First-principles data

[r2SCAN] intermetallic FeCoAu2 (P4/nmm): average volume per atom = 15 A^3/atom
[r²SCAN+rVV10] intermetallic VCu2Bi (P4_2/mmc): average volume per atom = 16 A^3/atom
[r²SCAN+rVV10] BaYCuO3 (barium yttrium copper oxide) (Pnma): average volume per atom = 16 A^3/atom
[r2SCAN] Rh5AuC4 (rhodium gold carbide) (P-3m1): average volume per atom = 12 A^3/atom
[r2SCAN] Ta11Au2C9 (tantalum gold carbide) (R3m): average volume per atom = 12 A^3/atom
[r²SCAN+rVV10] MoTcBr7 (molybdenum technetium bromide) (R-3m): average volume per atom = 32 A^3/atom
[r²SCAN+U] BaU2O7 (I4/mmm): average volume per atom = 15 A^3/atom
[r²SCAN+rVV10] MgPNS2 (R-3): average volume per atom = 23 A^3/atom
[r2SCAN] Ba2CaRuSb3 (barium calcium ruthenium antimonide) (P-1): average volume per atom = 33 A^3/atom
[r²SCAN+U+rVV10] TiN2O6 (P-1): average volume per atom = 14 A^3/atom
[r²SCAN+rVV10] B-V2O5 (C2/c): average volume per atom = 10 A^3/atom [expt.: V2O5 (Pmmn): volume = 12.80 Å³/atom (292 K, diffraction)]
[r²SCAN+U] Li5CoO4 (Aea2): average volume per atom = 9 A^3/atom
[r²SCAN+U+rVV10] NiZrF7 (nickel zirconium fluoride) (P2_1/c): average volume per atom = 12 A^3/atom
[r2SCAN] Ga4O3 (gallium oxide) (P2_1/c): average volume per atom = 15 A^3/atom
[r2SCAN] VWCu2 (I4/mmm): average volume per atom = 13 A^3/atom
[r²SCAN+rVV10] CuC (copper carbide) (Cmcm): average volume per atom = 11 A^3/atom